First-principles data

Crystal	Symmetry	System	Method	Remark	Result	measured
Ge1 Ni1 Si1	F-43m	-	LDA	-	density of electronic states g(E) within roughly 0.2 eV on either side of the Fermi level 0.326 states/eV per atom; mean magnitude of the group velocity on the Fermi surface 7.718 10⁵ m/s	-
TiNbO4	I-4m2	(100) surface, 7.8 Å film	r²SCAN	-	density of electronic states g(E) within roughly 0.2 eV on either side of the Fermi level 0.258 states/eV per atom; degree of spin polarisation around E_F 13.65 %; max. atomic spin moment m_s 0.311 μ_B	-
Ag1 Li1	R-3m	-	PBE+D3(BJ)	-	density of electronic states g(E) within roughly 0.2 eV on either side of the Fermi level 0.329 states/eV per atom; mean magnitude of the group velocity on the Fermi surface 10.12 10⁵ m/s	-
PdNiGeSi	Pmn21	(010) surface, 16.6 Å film	PBE+rVV10L	-	density of electronic states g(E) within roughly 0.2 eV on either side of the Fermi level 0.392 states/eV per atom	-
Heusler Ru2TiSn	-	(110) slab, 4.4 Å thin film	PBEsol	doubtful	density of electronic states g(E) within roughly 0.2 eV on either side of the Fermi level 0.889 states/eV per atom	-
Cu6Zn	R-3m	(11-20) surface, 5.1 Å film	PBEsol	-	density of electronic states g(E) within roughly 0.2 eV on either side of the Fermi level 0.359 states/eV per atom	-
Bi2 Ni1 Pd1	P-3m1	-	PBEsol	-	density of electronic states g(E) within roughly 0.2 eV on either side of the Fermi level 0.577 states/eV per atom; mean magnitude of the group velocity on the Fermi surface 6.659 10⁵ m/s; G_Hill 34.50 GPa; E_VRH 93.40 GPa; second-order elastic constant C11 142.3 GPa; second-order elastic constant C12 83.59 GPa	-
C1 W1	Cmcm	(001) slab, 5.9 Å thin film	PBEsol	-	density of electronic states g(E) within roughly 0.2 eV on either side of the Fermi level 0.495 states/eV per atom	-
Ag2 Li2 Sc1	C2/m	(110) slab, 10.4 Å thin film	PBE	-	density of electronic states g(E) within roughly 0.2 eV on either side of the Fermi level 0.565 states/eV per atom	-
C4 Ta2 Ti1 V1	C2/m	-	r²SCAN	-	density of electronic states g(E) within roughly 0.2 eV on either side of the Fermi level 0.397 states/eV per atom	-
Mo1 Si8 W3	Cmmm	(010) slab, 7.9 Å thin film	PBE	doubtful	density of electronic states g(E) within roughly 0.2 eV on either side of the Fermi level 0.548 states/eV per atom	-
Al6 Nb1 Ti1	C2/m	-	r²SCAN	-	density of electronic states g(E) within roughly 0.2 eV on either side of the Fermi level 0.311 states/eV per atom	-
Th2Cu	-	(101) film, about 9 Å thick, with Ag for the outermost Cu	r²SCAN	-	density of electronic states g(E) within roughly 0.2 eV on either side of the Fermi level 1.225 states/eV per atom	-
TiSTe	P3m1	-	PBE+D3(BJ)	-	density of electronic states g(E) within roughly 0.2 eV on either side of the Fermi level 0.430 states/eV per atom; mean magnitude of the group velocity on the Fermi surface 3.270 10⁵ m/s	-
C3 Nb2 Ta1	Immm	(001) slab, 9.5 Å thin film	PBE	-	density of electronic states g(E) within roughly 0.2 eV on either side of the Fermi level 0.397 states/eV per atom	-
Hf1 Si4 Ti1	Amm2	-	BLYP	-	density of electronic states g(E) within roughly 0.2 eV on either side of the Fermi level 0.217 states/eV per atom	-
NiAs-type CrSb	-	-	PBE	-	density of electronic states g(E) within roughly 0.2 eV on either side of the Fermi level 0.521 states/eV per atom; mean magnitude of the group velocity on the Fermi surface 4.928 10⁵ m/s; degree of spin polarisation around E_F 30.75 %; max. atomic spin moment m_s 3.151 μ_B	ordered moment 2.5 μB (for Cr, 5 K, neutron powder diffraction)
TiNbP2	Imm2	-	rev-vdW-DF2	-	density of electronic states g(E) within roughly 0.2 eV on either side of the Fermi level 0.960 states/eV per atom; mean magnitude of the group velocity on the Fermi surface 2.070 10⁵ m/s	-
Li2AgSn2	-	(001) film, about 10 Å thick (on the ordered crystal's own axes), with Cd for the outermost Li	PBEsol	doubtful	density of electronic states g(E) within roughly 0.2 eV on either side of the Fermi level 0.533 states/eV per atom	-
Al4 Co1 Ru1	R-3m	(11-20) slab, 8.1 Å thin film	PBEsol	-	density of electronic states g(E) within roughly 0.2 eV on either side of the Fermi level 0.621 states/eV per atom	-
Ni3 Pt1	C2/c	(001) slab, 7.3 Å thin film	RPBE	-	density of electronic states g(E) within roughly 0.2 eV on either side of the Fermi level 1.698 states/eV per atom; degree of spin polarisation around E_F -76.63 %; max. atomic spin moment m_s 0.790 μ_B	-
TiW2CN2	P-6m2	(11-20) surface, 7.2 Å film	r²SCAN	-	density of electronic states g(E) within roughly 0.2 eV on either side of the Fermi level 0.521 states/eV per atom	-
Ag3 Mg1	-	(111) film, ca. 9 Å thick	PBEsol+D3	doubtful	density of electronic states g(E) within roughly 0.2 eV on either side of the Fermi level 0.475 states/eV per atom	-
Co1 Ni1 Si2	P21	-	revPBE	-	density of electronic states g(E) within roughly 0.2 eV on either side of the Fermi level 0.422 states/eV per atom	-
fluorite-type CoSi2	Fm-3m	-	rVV10	-	density of electronic states g(E) within roughly 0.2 eV on either side of the Fermi level 0.354 states/eV per atom; mean magnitude of the group velocity on the Fermi surface 7.306 10⁵ m/s	-
δ′-NbN	-	-	LDA (VWN)	-	density of electronic states g(E) within roughly 0.2 eV on either side of the Fermi level 0.201 states/eV per atom; mean magnitude of the group velocity on the Fermi surface 4.781 10⁵ m/s	-
Fe1 S4 Ti2	C2/m	(001) slab, 5.0 Å thin film	PBE	doubtful	density of electronic states g(E) within roughly 0.2 eV on either side of the Fermi level 0.750 states/eV per atom	-
As1 Cu1 Si1 Zr1	P4/nmm	(100) slab, 7.3 Å thin film	PBEsol	-	density of electronic states g(E) within roughly 0.2 eV on either side of the Fermi level 0.507 states/eV per atom	-
CuO	-	(101) film, about 8 Å thick	PBEsol	-	density of electronic states g(E) within roughly 0.2 eV on either side of the Fermi level 0.689 states/eV per atom	-
α′-CoFe	-	-	PBEsol	doubtful	density of electronic states g(E) within roughly 0.2 eV on either side of the Fermi level 0.762 states/eV per atom	-
Ag1 In1 Sn1	P3m1	(11-20) slab, 8.7 Å thin film	PBEsol	-	density of electronic states g(E) within roughly 0.2 eV on either side of the Fermi level 0.345 states/eV per atom	-
In	Im-3m	(111) surface, 20.4 Å film	PBEsol	doubtful	density of electronic states g(E) within roughly 0.2 eV on either side of the Fermi level 0.445 states/eV per atom	-